sinhalite (MgAlBO4): calculated and measured properties

Volume
- measured: 8.66 Å³/atom (diffraction)
- calculated, the RPA on the volume (on r²SCAN's orbitals): 8.68 Å³/atom
- calculated, DFT-HSE06: 8.63 Å³/atom
- calculated, DFT-r2SCAN: 8.65 Å³/atom
- calculated, AFQMC on the volume (with the RPA's size correction): 8.69 Å³/atom
- calculated, r²SCAN+rVV10: 8.59 Å³/atom
- calculated, PBE0: 8.63 Å³/atom

Density
- measured: 3.49 g/cm³ (sinhalite)
- calculated, r²SCAN+rVV10: 3.48 g/cm³
- calculated, PBE0: 3.46 g/cm³
- calculated, DFT-r2SCAN: 3.46 g/cm³
- calculated, derived from the RPA on the volume (on r²SCAN's orbitals): 3.445 g/cm³
- calculated, DFT-HSE06: 3.46 g/cm³